formula & symmetry & case & functional & remark & result & lab value \\
\hline
triclinic C$_8$H$_{12}$O$_4$ & P$\bar{1}$, no. 2 & 2 GPa & optB88-vdW & - & calculated band-gap energy 3.16 eV & - \\
monoclinic Fe$_3$PtNi$_4$ & C2/m, no. 12 & - & EAM (force field) & - & arithmetic mean of the Voigt and Reuss shear moduli 51.95 GPa; isotropic Young's modulus in the Voigt–Reuss–Hill (VRH) scheme 141.4 GPa; Poisson's ratio from the Hill-averaged bulk and shear moduli 0.361; polycrystalline longitudinal elastic wave velocity v$_l$ 4.663 km s⁻¹; shear sound speed (polycrystalline) 2.177 km s⁻¹; Debye temperature from elastic constants 325.1 K & - \\
Be8CoIrAl2 & P-4m2 & at 6 GPa & PET-MAD-S 1.6 (machine-learned potential) & - & mean atomic volume 8.7 Å³/atom & - \\
cubic MnIrCoSn & F$\bar{4}$3m, no. 216 & - & PET-OMat-S (machine-learned potential) & - & incompressibility 177 GPa & - \\
tetragonal FeIr$_4$Mg$_3$ & P4/mmm, no. 123 & - & MACE-MPA-0 (machine-learned potential) & - & mean atomic volume 14.6 Å³/atom & - \\
orthorhombic ordered CuIn$_{0.5}$Ga$_{0.5}$Te$_2$ & Fmm2, no. 42 & - & B1WC & - & calculated band-gap energy 0.84 eV & CuIn0.5Ga0.5Te2 (alloy, I-42d): band gap 1.27 eV (film, optical absorption) \\
Ga3BP4 & P-4m2 & Pmm2 order & RPA@r2SCAN & - & total-energy difference E − E(ordered P$\bar{4}$m2) 0.140 meV/atom & - \\
triclinic C$_9$H$_5$F$_3$MoO$_3$ & P1, no. 1 & 2 GPa & r2SCAN+D3(BJ)-ATM & doubtful & m$_e$* 8.83 m0 & - \\